Calculations on TiV2Mo (Immm) with r2SCAN yield a V/N of 14.8 Å^3/atom.
Calculations on La₆TeSe₂S₃ (C2/m) with r2SCAN+rVV10 yield a B0 of 77 GPa.
Calculations on NiCr₁₁S₁₆ (P1̄) with r2SCAN yield a Drude plasma frequency of 1.18 eV, a root-mean-square Fermi velocity of 1.98 ×10⁵ m/s, a ρλ of 76.6 ×10⁻¹⁶ Ω m², a min. plasma freq. of 0.79 eV, a highest plasma frequency ωp in any direction of 1.39 eV and a product of resistivity and electron mean free path along the most favourable axis of 56.1 ×10⁻¹⁶ Ω m².
Calculations on HgTiTeO₆ (P3̄1c) with HSE06 yield a calculated energy gap of 2.96 eV.
Calculations on Ba₂SnVO₆ (I4/mmm) with HSE06 yield a calculated energy gap of 2.81 eV.
Calculations on PrNi₄B (P6/mmm) with r2SCAN yield an interband ε2 at 0.5 eV of 68, an interband ε2 at 0.75 eV of 56, an interband ε2 at 1 eV of 44, an interband ε2 at 1.25 eV of 32, an interband ε2 at 1.5 eV of 30 and an interband ε2 at 2 eV of 25.
With r2SCAN+rVV10, we obtain for BaRhIrSb₂ (I4̄m2) a DOS at EF with SOC of 0.53 per eV per atom.
With r2SCAN+rVV10, we obtain for K₂YUS₄ (P2/m) a DOS at EF with SOC of 0.10 per eV per atom.
With r2SCAN, we obtain for PbErCuS₃ (Cmcm) an electron m* (∥ a) of 0.45 m0, an electron effective mass me* along the b direction of 0.59 m0 and an electron effective mass along c of 1.2 m0.
With r2SCAN, we obtain for Cs₂TlAsF₆ (Fm3̄m) a me* of 0.59 m0.
With r2SCAN+rVV10, we obtain for BaSnSb2 (I4/mcm) (remark: metallic, and in good metals electrons carry most of the heat) a bulk-to-shear modulus ratio of 1.72, a longitudinal sound velocity of 3.23 km s⁻¹, a vt of 1.85 km s⁻¹, a mean acoustic wave velocity of 2.05 km s⁻¹, a Debye temp. of 190 K and a minimum phonon thermal conductivity of 0.37 W/mK.
Calculations on C8H7Cl4N2O2 (P21/m) with r2SCAN+rVV10 yield a Drude plasma frequency of 1.12 eV, a root-mean-square Fermi velocity of 3.48 ×10⁵ m/s, a ρλ of 136 ×10⁻¹⁶ Ω m², a min. plasma freq. of 0.06 eV, a highest plasma frequency ωp in any direction of 1.92 eV and a product of resistivity and electron mean free path along the most favourable axis of 45.9 ×10⁻¹⁶ Ω m².
With r2SCAN+rVV10, we obtain for C₁₇H₁₅NO₅ (P1̄) a mean Bader basin volume V_Bader of C of 9.0 Å3, a mean Bader basin volume V_Bader of H of 6.4 Å3, a mean Bader basin volume V_Bader of O of 15.7 Å3 and a mean Bader basin volume V_Bader of N of 7.2 Å3.
Calculations on vacancy-ordered double perovskite Rb₂PdBr₆ with r2SCAN+rVV10 yield an electron DOS effective mass of 0.91 m0, an effective density of states at the conduction band edge at room temperature of 2.2e+19 cm⁻³, an energy offset of the second conduction band from the first of 1.03 eV, a hole effective mass mp* of 1.4 m0, a valence-band density-of-states effective mass of 5.5 m0 and a hole effective density of states (Nv) at room temperature of 3.3e+20 cm⁻³.
Calculations on Y₃Zn₄Ga₂ (C2/m) with r2SCAN yield a mean Bader basin volume V_Bader of Y of 16.4 Å3, a mean Bader basin volume V_Bader of Zn of 20.7 Å3 and a mean Bader basin volume V_Bader of Ga of 24.2 Å3.
Calculations on Y₃Rh₄Ga₂ (C2/m) with r2SCAN yield a bare conduction-electron plasma energy Ep of 3.90 eV, a minimum unscreened plasma energy over polarizations of 3.14 eV, a lowest volume plasmon energy Ep of 12.51 eV, a plasmonic figure of merit −ε′/ε″ at 633 nm of 0.08, a solar absorptance at zero transmittance of 42 % and a visible light transmission (VLT) through a 10 nm film of 26 %.
Calculations on Tl₃AsPo₃ (R3m) with r2SCAN+rVV10 yield a DOS at EF with SOC of 0.07 per eV per atom.
With r2SCAN, we obtain for MoNiRh (Imm2) an interband ε2 at 3 eV of 33 and an interband ε2 at 5 eV of 10.
With r2SCAN+rVV10, we obtain for LiTlZrCl₆ (P3̄1c) a mean Bader charge on lithium atoms of 0.91 e, a mean Bader charge on thallium atoms of 0.80 e, a mean Bader charge on zirconium atoms of 2.46 e and a mean Bader charge on chlorine atoms of -0.70 e.
With r2SCAN+U, we obtain for V₅O₁₂ (P1) a V 3d PDOS per atom integrated over occupied states of 2.9, an occupied V 3d band center relative to the valence band maximum of -4.49 eV, an O 2p PDOS per atom integrated over occupied states of 4.7 and an occupied O 2p band center relative to the valence band maximum of -3.77 eV.
With r2SCAN, we obtain for Sr₂PO₃N (Pnma) an electron effective mass along c of 0.49 m0, an electron effective mass me* along the b direction of 0.50 m0 and an electron m* (∥ a) of 0.54 m0.
Calculations on C11H15AgCl2N2O6S (P21) with r2SCAN+rVV10 yield an E_hull of 237 meV atom⁻¹, an E_coh per atom of 4.51 eV atom⁻¹ and a ρ of 2.04 g/cm3.
In experiments on LiZnPS4 (I-4), the band gap is 3.38 eV (powder, optical gap). Calculations on LiZnPS4 (I-4) with r2SCAN with spin–orbit coupling yield a r2SCAN band gap with spin-orbit coupling of 3.08 eV.
Calculations on Ca₂YZrAs₄ (P2/m) with r2SCAN yield an average interband ε₂ between 800 and 2500 nm of 14.
With r2SCAN+rVV10, we obtain for CsRbBeBr4 (P21/m) a mh* along b of 0.64 m0, a hole effective mass at 2° from the a axis of 11 m0 and a hole effective mass at 2° from the normal to the ab plane of 47 m0.
Calculations on CaYAgTe₃ (Cmcm) with r2SCAN+rVV10 yield a mean Bader charge on silver atoms of -0.05 e, a mean Bader charge on calcium atoms of 1.50 e, a mean Bader charge on yttrium atoms of 1.86 e and a mean Bader charge on tellurium atoms of -1.10 e.
Calculations on HfZr₂TiO (P4/mmm) with r2SCAN yield a 450 nm reflectance of 58 %, a 550 nm reflectance of 60 %, a 633 nm reflectance of 59 % and a 650 nm reflectance of 59 %.
With r2SCAN+U, we obtain for Rb₂RaU₂O₇ (I4/mmm) an E_hull of 0.0 meV atom⁻¹ and a ρ of 7.36 g/cm3.
Calculations on Y₁₁Mg₉Ni₄ (Cmmm) with r2SCAN yield an Y 4d PDOS per atom integrated over occupied states of 2.4, a DOS-weighted average of E − EF over occupied Y 4d states of -1.38 eV, a Ni 3d PDOS per atom integrated over occupied states of 8.9 and a DOS-weighted average of E − EF over occupied Ni 3d states of -1.81 eV.
Calculations on CaCuAu₄ (C2/m) with r2SCAN yield a magnitude of the Cu quadrupole coupling constant of 8.87 MHz and a highest ν_NQR(Cu) of 4.44 MHz.
With r2SCAN, we obtain for La₂Pd₄Cu₃ (Cmce) a N(EF) of 0.38 per eV per atom.
Calculations on Tl₄Mg₃SnF₁₂ (Im3̄m) with HSE06 yield a calculated electronic band gap Eg with SOC included of 4.07 eV.